DFT results

| Compound | Space group | Method | Result | experimental value |
|---|---|---|---|---|
| tetragonal TlBi<sub>2</sub>O<sub>4</sub>Br | P4/nmm | r2SCAN+rVV10 | E<sub>form</sub> -1.07 eV atom⁻¹ | - |
| B2 ScIr | Pm-3m | PBE | V/N 16.8 Å3/atom | volume = 16.48 Å³/atom (diffraction) |